Simulation summary

compound	space group	case	functional	remark	result	experiment
InGaAlAs₃	P3m1, trigonal	+3% uniaxial strain along [0001]	GFN1-xTB (tight binding)	-	E_strain 5.099 meV/atom; uniaxial normal stress (compression negative) 2.386 GPa	-
WGe5C6	C222	at 12 GPa	HSEsol	-	cell volume per atom 11.5 Å³ per atom	-
AlPd₂	I4/mmm, tetragonal	-	HISS	without LO-TO splitting	highest-frequency Γ mode without LO–TO splitting 310 1/cm	-
ScZn3GaO6	R3m	-	r²SCAN	-	cell volume per atom 11.5 Å³ per atom	-
C-type Lu₂Si₂O₇	-	-3% biaxial strain in the (100) plane	GGA-PBEsol	-	calculated minimum direct energy gap 4.534 eV	unstrained Lu2Si2O7 (C2/m): optical gap 7.15 eV (10 K, exciton peak in synchrotron VUV luminescence excitation)
Cu3AgCl4	I-42m	-0.8% biaxial strain in the (001) plane	DFT-LDA	-	cell volume per atom 19.4 Å³ per atom	-
rhombohedral Sb₂Te₃	R-3m, rhombohedral	-1.6% uniaxial strain along [1-100]	r2SCAN+D3(BJ)	-	average lateral strain 0.535 %	-
HfTi₂Fe₆Sn₃	Immm, orthorhombic	-	MVS	-	N(E) within ~0.4 eV of E_F 0.490 states/eV per atom	-
Ti₃IrAgIn₃	P-6, hexagonal	-	GGA-PBEsol	-	K_0 116 GPa	-
CuRh₂Pt	I4/mmm, tetragonal	on the lattice of IrRh2Pt	r²SCAN	-	ρ_0λ within the basal plane 8.265 10⁻¹⁶ Ω m²; ρλ along the c-axis 15.49 10⁻¹⁶ Ω m²	-
Sb2S2Se	R-3m	-0.75% biaxial strain in the (0001) plane	r2SCAN+D3(BJ)	-	lowest zone-centre optic mode frequency (negative when imaginary) 54.98 1/cm	-
Ti₆TaMoGe₄	C2/m, monoclinic	-	optB88-vdW	-	N(E) within ~0.4 eV of E_F 0.744 states/eV per atom	-